Computed values

formula	space group	case	theory	remark	result	measured
tetragonal calcium disilicide	-	Ba(Ca), 1 in every 10 substituted	r²SCAN+SOC	doubtful: it includes the strain energy of another functional's geometry	substitutional energy 0.39 eV	-
Mn2SnS4	#65	P(S) (5-fold site), 1 in every 16 substituted	r²SCAN+rVV10	doubtful	net spin magnetization integrated over the cell 0.062 μB; largest atomic spin magnetic moment 4.402 μB	-
Co2HfSi2	#139	-	r2SCAN meta-GGA	-	cell parameter a 3.699 Å; cell parameter along the c axis 9.548 Å	-
HfTiS4	C2/m	sheet, 3 layers	rVV10	doubtful: the cells may differ in a second way, such as a distortion that only some of them made, so their differences needn't come from the stated change	VBM depth below vacuum 6.27 eV	-
A15 Ta3Au	#223	Mn(Ta), 1 in every 24 substituted	GGA-PBEsol	-	electronic density of states near the Fermi level (within about 0.4 eV) 1.067 states/eV per atom; spin polarization around the Fermi energy -3.18 %; net spin magnetization integrated over the cell 2.966 μB; largest atomic spin magnetic moment 2.386 μB	-
TaIr3	#166	-	r2SCAN meta-GGA	-	cell volume per atom 14.8 Å^3/atom	TaIr3 (Pm-3m): volume = 14.70 Å³/atom (diffraction)
YCu4	I4/mmm	(001) surface, 4.4 Å film	GGA-PBEsol	-	work function 3.38 eV	-
BaScIrO6(11-20) surface	#149	film 10.6 angstroms in thickness	r²SCAN+rVV10	-	VBM depth below vacuum 5.74 eV	-
KSrBi	#129	-	DFT-LDA	-	Hill shear modulus 6.22 GPa; isotropic Young's modulus in the Voigt–Reuss–Hill (VRH) scheme 16.71 GPa; elastic modulus C11 30.04 GPa; elastic modulus C12 5.56 GPa; elastic modulus C13 15.12 GPa; elastic modulus C33 30.88 GPa	-
Sr2Pt3NiAl4	#21	K(Sr), 1 in every 6 substituted	BEEF-vdW	-	electronic density of states near the Fermi level (within about 0.4 eV) 0.502 states/eV per atom	-
NaCrSe2(11-20) surface	#160	film 3.7 angstroms in thickness	r²SCAN+SOC	-	surface formation energy 0.53 J/m²	-
Ca2Cu2Si(010) surface	#15	film 11.0 angstroms in thickness	GGA-PBEsol	-	work function 3.20 eV	-